First-principles data

According to PBEsol, ordered AlP0.4As0.6 (space group R3m) has a ρ of 3.200 g/cc, a mean distance to the closest neighbouring atom of 2.407 Å, an a of 3.955 Å, a unit-cell edge length c of 48.45 Å and an avg. NN distance at the Al site (4 neighbors) of 2.423 Å.

At the PET-OMat-S (machine-learned potential) level, Ti2GaSeS2 (space group C2) shows a formation enthalpy of -0.80 eV per atom.

According to EAM (force field), Pd3Fe (space group Pm-3m) (in the unit cell of Ni3Fe) has a bulk elastic modulus of 501 GPa. Experiment gives Pd3Fe (atomically ordered cubic (Cu3Au type), Pm-3m) a bulk modulus of 188 GPa (single crystal, high-pressure single-crystal neutron diffraction).

According to PBEsol, PbGe (space group F-43m) (uniaxial strain ∥ [111]: +1.6%) has an a of 6.329 Å, a ρ of 7.334 g/cc, a mean distance to the closest neighbouring atom of 2.737 Å, a shortest Ge–neighbor distance in the first coordination shell of 2.737 Å, a maximum distance from Ge to its first-shell neighbors of 2.752 Å and a mean transverse normal strain of -0.333 %.

According to PBE, HfNbSi (space group Pnma) has a formation enthalpy of -0.73 eV per atom.

At the PBE+D3 level, ordered Mg0.2Zn0.8S (space group R3m) (under biaxial strain of +3% in the (0001) plane) shows a hole eff. mass (directional harmonic avg.) of 0.489 m₀.

According to GLLB-SC, willemite-II Si3N4 (space group I-43d) (-3% biaxial strain in the (110) plane) (remark: doubtful) has a hole eff. mass (directional harmonic avg.) of 1.234 m₀.

According to PBEsol, Ga5PAs2Sb2 (space group R3m) (at 3 GPa) (remark: doubtful) has a mean density of states in a window of roughly ±0.2 eV centred on E_F of 0.030 states/eV per atom.

According to PBE, BiYO3 (space group Pmm2) (remark: doubtful) has an electron effective mass of 0.95 m₀.

According to PBEsol, CaHf2W2S6 (space group P4/mmm) (at 10 GPa) has a volume strain ε_V of -8.083 %.

According to CHGNet 0.3.0 (machine-learned potential), cubic perovskite lead zirconium oxide has a cell volume per atom of 14.9 Å3/atom. Experimentally, PbZrO3 (Pbam) has a volume of 14.27 Å³/atom (100 K, diffraction).

At the PBEsol level, Ba3ZrSn2O9 (space group P4/mmm) shows a cell volume per atom of 14.3 Å3/atom.